DFT results

formula & symmetry & case & method & remark & result & experiment \\
\hline
B19 TiAu & Pmma & -2% biaxial strain in the (100) plane & AM05+SOC & - & net magnetic moment μ 0.24 μ_B/atom & - \\
MgScIrGe & F-43m & - & PET-OMat-S (machine-learned potential) & without LO-TO splitting & ω_max(Γ) 310 cm^-1 & - \\
B20 RuGe & - & -1% uniaxial deformation along [110] & SevenNet-0 (machine-learned potential) & - & total energy per atom referenced to zero strain 0.147 meV per atom; axial stress under uniaxial loading (tensile positive) -0.462 GPa & - \\
Ag3SF & R3 & - & PBEsol+D3 & - & B0 69 GPa & - \\
ordered Mg0.6Zn0.4Se & I-4m2 & +1% uniaxial deformation along [110] & TM & - & volume per atom 24.5 Å³ per atom & - \\
NaLaOsH6 & F-43m & - & HSE06 & - & calculated band gap 3.73 eV & - \\
Ba3LaC4 & I4/mmm & - & OFR2 & doubtful: it includes the strain energy of another functional's geometry & E_form 0.92 eV atom⁻¹ & - \\
BaZn3In & I4mm & - & HSE06 & - & volume per atom 24.7 Å³ per atom & - \\
AgV2Ga4 & I4/mmm & - & PBEsol & - & E_form -0.08 eV atom⁻¹ & - \\
PtAu & R-3m & same cell size and shape as PtPd & HSE06 & - & D(E) averaged from about 0.2 eV below to about 0.2 eV above EF 0.331 states/eV per atom; mean magnitude of the group velocity on the Fermi surface 10.51 10⁵ m/s & - \\
AlPOTeSe2 & P1 & - & mBEEF & - & volume per atom 27.2 Å³ per atom & - \\
L12 Ni3Pd & - & - & EAM (force field) & - & volume per atom 12.0 Å³ per atom & - \\
CoZn & Pm-3m & - & optPBE-vdW & doubtful & net magnetic moment μ 0.30 μ_B/atom & - \\
HfTa4 & C2/m & - & HSE06 & - & D(E) averaged from about 0.2 eV below to about 0.2 eV above EF 1.055 states/eV per atom & - \\
Cd4ZnSe2Te3 & Imm2 & - & PBEsol & without LO-TO splitting & ω_max(Γ) 187 cm^-1 & - \\
ReB2-type ruthenium diboride & P6_3/mmc & +1% uniaxial deformation along [0001] & r²SCAN+SOC & - & D(E) averaged from about 0.2 eV below to about 0.2 eV above EF 0.342 states/eV per atom; total energy per atom referenced to zero strain 2.065 meV per atom; axial stress under uniaxial loading (tensile positive) 7.613 GPa & - \\
As2STeSe & P2/m & - & rVV10 & - & lowest q = 0 optical phonon frequency ν_opt (minus sign if imaginary) -61.21 cm^-1 & - \\
TiPdSi2 & Pmn2_1 & - & rSCAN & - & calculated band gap 0.00 eV & - \\
VNb6In & Pm-3 & - & SevenNet-0 (machine-learned potential) & - & Hill shear modulus 42.62 GPa; Young's modulus E in the Hill approximation 116.8 GPa; C11 231.1 GPa; C12 108.8 GPa; C44 33.34 GPa; νH 0.370 & - \\
TiTa2Nb2 & C2/m & - & HSE06 & - & calculated band gap 0.00 eV & - \\
hexagonal lanthanum sesquioxide & P-3m1 & (10-10) biaxial strain, ε = +0.8% & DD-r²SCANH & - & calculated smallest valence-to-conduction band gap at the same k-point 6.109 eV & La2O3 (C-form, Ia-3): optical gap = 5.6 eV (film, onset of strong absorption, UV absorption edge) \\
Al3PAs2 & Imm2 & (001) biaxial strain, ε = +3% & PET-OMat-S (machine-learned potential) & - & mean phonon thermal conductivity κph at a temperature of 300 K 38.91 W/m·K; average lattice thermal conductivity of the isotopically pure crystal at room temperature 38.91 W/m·K & - \\
MgAu2SiSe4 & I-42m & - & SCAN & doubtful: the gap is so narrow that the bands may be crossed or inverted & calculated smallest valence-to-conduction band gap at the same k-point 0.076 eV & - \\
ordered CdS0.2Te0.8 & I-4 & [001], [110] shear strain component = +2.25% & Stillinger-Weber (force field) & - & lowest q = 0 optical phonon frequency ν_opt (minus sign if imaginary) 73.41 cm^-1 & - \\
SrW2O6 & C2/m & -0.5% biaxial strain in the (001) plane & r2SCAN & - & lowest q = 0 optical phonon frequency ν_opt (minus sign if imaginary) 109.9 cm^-1 & - \\
titanium(IV) oxide (TiO2) & Pca2_1 & same cell size and shape as HfO2 & HSE06 & - & calculated smallest valence-to-conduction band gap at the same k-point 3.613 eV & unstrained TiO2 (anatase, I41/amd): smallest direct gap = 3.5 eV \\
HfZrIr2As2 & P-4m2 & - & PET-OMAD-S (machine-learned potential) & - & highest Gamma-point phonon wavenumber of the calculated cell 235.9 cm^-1; ΔH_mix relative to ZrIrAs (F-43m) and HfIrAs (F-43m) -1.264 meV per atom & - \\
Na5CuSb2 & R-3m & - & PET-OMat-S+D3(BJ) (machine-learned potential) & - & Hill shear modulus 10.42 GPa; Young's modulus E in the Hill approximation 27.50 GPa; C11 51.22 GPa; C12 21.86 GPa; C13 6.53 GPa; C33 57.48 GPa & - \\
Sr4SnS5 & R-3m & - & PET-MAD-S 1.6 (machine-learned potential) & - & Hill shear modulus 33.50 GPa; Young's modulus E in the Hill approximation 82.66 GPa; C11 93.37 GPa; C12 26.40 GPa; C13 34.99 GPa; C33 86.17 GPa & - \\
MgSc2HfO6 & R3 & - & SevenNet-0 (machine-learned potential) & without LO-TO splitting & ω_max(Γ) 639 cm^-1 & - \\
SrV2O6 & C2/m & - & HSE06 & - & calculated smallest valence-to-conduction band gap at the same k-point 4.574 eV & - \\
spinel MgV2O4 & - & - & r²SCAN+D3(BJ)-ATM & not the ground state & D(E) averaged from about 0.4 eV below to about 0.4 eV above EF 0.511 states/eV per atom; electron spin polarization in an energy window around EF 99.44 %; largest on-site spin moment 1.644 Bohr magnetons & ordered moment = 0.47 μB (for V, the component along c, at a low temperature, by neutron diffraction, on a single crystal) \\